Calculated properties

ScB7N8 (space group Cm)
functional: r2SCAN+D3(BJ)
calculated smallest direct gap: 1.429 eV

tetragonal Al3As2Sb (space group I-4m2), uniaxial strain ε = -1.5% along [001]
functional: AM05
remark: doubtful
mean electron effective mass: 0.35 electron masses

trigonal MnPtTe2 (space group P-3m1)
functional: DFT (PBE)
volume: 22 Å³ per atom

orthorhombic LaTaN2O (space group Fmmm)
functional: MACE-MPA-0 (machine-learned potential)
volume: 13 Å³ per atom

monoclinic TiSSe (space group P21/m)
functional: MACE-MPA-0 (machine-learned potential)
remark: doubtful: it includes the strain energy of another functional's geometry
formation energy: -1.2 eV per atom

Sn2SiGeO8 (space group Cmmm)
functional: rigid-ion Morse (force field)
volume: 10 Å³ per atom

rhombohedral Al2NP (space group R-3m)
functional: DFT (PBE)
resistivity times mean free path, ρλ (mean over directions): 13.42 10⁻¹⁶ Ω m²
resistivity times mean free path, ρλ (in the basal plane): 11.47 10⁻¹⁶ Ω m²
resistivity times mean free path, ρλ (along c): 20.31 10⁻¹⁶ Ω m²
Poisson's ratio (Hill average): 0.361
longitudinal speed of sound in a polycrystal: 7.694 km/s
transverse speed of sound in a polycrystal: 3.588 km/s

orthorhombic Au2Cu2In3Sn (space group Pmm2), under biaxial strain of +2% in the (010) plane
functional: DFT (r2SCAN)
mean in-plane stress, positive in tension: 0.521 GPa

B2 FeRh (space group Pm-3m)
functional: WC
formation energy: 0.0 eV per atom

NaMnO2 (space group P-1)
functional: DFT (PBEsol)
largest spin moment on one atom: 3.462 μB
experiment: ordered moment 2.92 μB (for Mn, neutron powder diffraction)

orthorhombic FeB (space group Cmcm)
functional: DFT (PBEsol)
density of states at the Fermi level: 0.794 states/eV per atom
mean Fermi velocity: 2.848 10⁵ m/s
spin polarisation near the Fermi level: -42.05 %
largest spin moment on one atom: 1.381 μB
experiment: FeB (Pnma): ordered moment 1.1 μB (for Fe, 4 K, magnetisation)

cubic HfGe (space group F-43m)
functional: rev-vdW-DF2
remark: without LO-TO splitting
highest zone-center phonon frequency: 199 cm⁻¹

In2PSb (space group P3m1), +0.5% biaxial strain in the (11-20) plane
functional: DFT (PBEsol)
volume: 30 Å³ per atom

Cr2SiO4 (space group Fddd), +1.5% uniaxial strain along [001]
functional: DFT (PBE)
longest distance from Si to its first shell of neighbours: 1.649 Å
mean transverse strain: -0.741 %

wurtzite AlSb
functional: DFT (LDA)
elastic constant C33: 119.0 GPa
elastic constant C44: 25.25 GPa
Poisson's ratio (Hill average): 0.265
Vickers hardness (empirical estimate): 4.749 GPa
longitudinal speed of sound in a polycrystal: 4.755 km/s
transverse speed of sound in a polycrystal: 2.688 km/s
experiment: AlSb (F-43m): Poisson's ratio 0.268 (isotropic average of measured elastic constants), Knoop hardness 4 GPa, longitudinal speed of sound 4.85 km/s (298 K), transverse speed of sound 2.84 km/s

trigonal CdCo2O3 (space group P3m1)
functional: DFT (PBE)
remark: not the ground state
net magnetic moment: 1.0 μB per atom